- monoclinic InSe (C2/m), +3.6% biaxial strain in the (001) plane: PBE+D3(BJ) (remark: without LO-TO splitting) highest optical phonon frequency at Γ 196 cm⁻¹; vs experimental value: unstrained InSe (γ (3R), R3m): highest zone-centre phonon = 225 cm⁻¹ (single crystal, A1 nonpolar mode, Raman scattering)
- cubic lithium bismuthide, under biaxial strain of +1.2% in the (001) plane: CHGNet 0.3.0 (machine-learned potential) (remark: without LO-TO splitting) highest optical phonon frequency at Γ 273 cm⁻¹
- scandium bismuth titanium oxide ScBi$_{2}$TiO$_{6}$ (R3): PET-OMat-S (machine-learned potential) (remark: without LO-TO splitting) highest optical phonon frequency at Γ 623 cm⁻¹
- calcium disilicide (P4$_{1}$32): PET-OMat-S (machine-learned potential) (remark: without LO-TO splitting) highest optical phonon frequency at Γ 439 cm⁻¹; vs experimental value: CaSi2 (layered Zintl phase, R-3m): highest zone-centre phonon = 415 cm⁻¹ (powder, Raman spectroscopy)
- rutile-type ruthenium oxide: GFN1-xTB (tight binding) (remark: without LO-TO splitting) highest optical phonon frequency at Γ 532 cm⁻¹; vs experimental value: highest zone-centre phonon = 716 cm⁻¹ (rutile, single crystal, B2g, highest of Raman-active modes only, Raman scattering)
- hafnium zirconium cobalt phosphide HfZrCoP (P2$_{1}$/m): MACE-MPA-0 (machine-learned potential) (remark: without LO-TO splitting) highest optical phonon frequency at Γ 297 cm⁻¹
- Sc2AlN3 (Immm), +3% biaxial strain in the (001) plane, other dimensions held: CHGNet 0.3.0+D3(BJ) (machine-learned potential) (remark: without LO-TO splitting) highest optical phonon frequency at Γ 541 cm⁻¹
- gallium aluminum nitride Ga$_{3}$AlN$_{4}$ (P3m1): GGA-PBEsol (remark: without LO-TO splitting) highest optical phonon frequency at Γ 757 cm⁻¹
- WSTe (R3m), under biaxial strain of -0.5% in the (0001) plane: PET-OMat-S+D3(BJ) (machine-learned potential) (remark: without LO-TO splitting) highest optical phonon frequency at Γ 401 cm⁻¹
- rhombohedral tungsten disulphide: GFN1-xTB (tight binding) (remark: without LO-TO splitting) highest optical phonon frequency at Γ 445 cm⁻¹; vs experimental value: WS2 (P63/mmc): highest zone-centre phonon = 438 cm⁻¹ (at 300 K, by infrared reflectance, on a pressed pellet)
- Li$_{3}$Cu$_{3}$PAs (P3m1): PET-OMat-S (machine-learned potential) (remark: without LO-TO splitting) highest optical phonon frequency at Γ 473 cm⁻¹
- cubic perovskite CaMoO3 (Pm-3m), at 6 GPa: PET-OMAD-S (machine-learned potential) (remark: without LO-TO splitting) highest optical phonon frequency at Γ 736 cm⁻¹
- AlPS$_{2}$Te$_{2}$ (C2): PET-OMAD-S+D3(BJ) (machine-learned potential) (remark: without LO-TO splitting) highest optical phonon frequency at Γ 501 cm⁻¹
- α-quartz silicon dioxide (P3$_{1}$21), under biaxial strain of +2.4% in the (0001) plane: GGA-PBEsol (remark: without LO-TO splitting) highest optical phonon frequency at Γ 1148 cm⁻¹; vs experimental value: unstrained SiO2 (P3221): highest zone-centre phonon = 1157 cm⁻¹ (1.5 K, infrared reflectivity fit)
- LiBr (P63/mmc), -3% biaxial strain in the (10-10) plane: PBE+D2 (remark: without LO-TO splitting) highest optical phonon frequency at Γ 480 cm⁻¹; vs experimental value: LiBr (Fm-3m): highest zone-centre phonon = 171 cm⁻¹ (film, 295 K, far-infrared transmission minimum)
- Ga2CS (P3m1), +3% biaxial strain in the (0001) plane, other dimensions held: DFT-LDA (remark: without LO-TO splitting) highest optical phonon frequency at Γ 629 cm⁻¹
- zinc silicon nitride (P3m1): GGA-PBE (remark: without LO-TO splitting) highest optical phonon frequency at Γ 986 cm⁻¹
- HfMo3N4 (Cmmm): vdW-DF-C09 (remark: without LO-TO splitting) highest optical phonon frequency at Γ 583 cm⁻¹
- InSbS$_{3}$, isolated sheet, in the unit cell of InSbSe$_{3}$: GGA-PBEsol (remark: without LO-TO splitting) highest optical phonon frequency at Γ 260 cm⁻¹
- ScSbSeTe$_{2}$, isolated sheet: DFT-LDA (remark: without LO-TO splitting) highest optical phonon frequency at Γ 258 cm⁻¹
- SiGe (P-3m1), (11-20) biaxial strain, ε$_{∥}$ = +2.4%, ε$_{⊥}$ = 0: GGA-PBE (remark: without LO-TO splitting) highest optical phonon frequency at Γ 449 cm⁻¹; vs experimental value: Si0.5Ge0.5 (diamond-type random alloy, Fd-3m): highest zone-centre phonon = 490 cm⁻¹ (film, 300 K, Raman scattering)
- L10 NiFe (P4/mmm), +2% [001] uniaxial strain: EAM (force field) (remark: without LO-TO splitting) highest optical phonon frequency at Γ 289 cm⁻¹
- intermetallic Ta$_{2}$VMn (P2/m): GGA-PBE (remark: without LO-TO splitting) highest optical phonon frequency at Γ 260 cm⁻¹
- Hg$_{2}$SSe (Cm): MACE-MPA-0 (machine-learned potential) (remark: without LO-TO splitting) highest optical phonon frequency at Γ 244 cm⁻¹
- Tl2SbBi (P-4m2): rev-vdW-DF2 (remark: without LO-TO splitting) highest optical phonon frequency at Γ 125 cm⁻¹
- InGa$_{3}$Te$_{2}$Se$_{2}$ (P3m1), +2% [0001] uniaxial strain: PBE+D3(BJ) (remark: without LO-TO splitting) highest optical phonon frequency at Γ 281 cm⁻¹
- potassium metagermanate (C2/c): MACE-MPA-0 (machine-learned potential) (remark: without LO-TO splitting) highest optical phonon frequency at Γ 754 cm⁻¹
- beta-tin silicon, +4.5% [110] uniaxial strain, lateral dimensions fixed: GGA-PBEsol (remark: without LO-TO splitting) highest optical phonon frequency at Γ 302 cm⁻¹; vs experimental value: unstrained Si (Fd-3m): highest zone-centre phonon = 523 cm⁻¹ (298 K, Raman scattering)
- cesium lithium bismuth bromide Cs$_{2}$LiBiBr$_{6}$ (P4/mmm), in the unit cell of Cs$_{2}$LiBiI$_{6}$: GGA-PBEsol (remark: without LO-TO splitting) highest optical phonon frequency at Γ 177 cm⁻¹
- wurtzite aluminum nitride, under biaxial strain of +2% in the (0001) plane: r2SCAN+D4 (remark: without LO-TO splitting) highest optical phonon frequency at Γ 731 cm⁻¹; vs experimental value: AlN (F-43m): highest zone-centre phonon = 646 cm⁻¹ (film, infrared spectroscopic ellipsometry)
- A15 trivanadium silicide (Pm-3n), at 4 GPa: r2SCAN meta-GGA (remark: without LO-TO splitting) highest optical phonon frequency at Γ 363 cm⁻¹
- rock-salt titanium mononitride, under biaxial strain of +2.25% in the (001) plane: MEAM (force field) (remark: without LO-TO splitting) highest optical phonon frequency at Γ 520 cm⁻¹